Within SOGGA, Ni7Si (Fm-3m, cubic) (ε = +2.4% along [111], all other strain components zero) is found to have a computed band gap of 0.0 eV. Within r2SCAN+D3(BJ), NbS2 (R-3m, rhombohedral) (+3% axial strain in the [1-100] direction) is found to have a computed band gap of 0.0 eV. In experiments on unstrained NbS2 (P63/mmc), the band gap is 0 eV (a metal, no gap).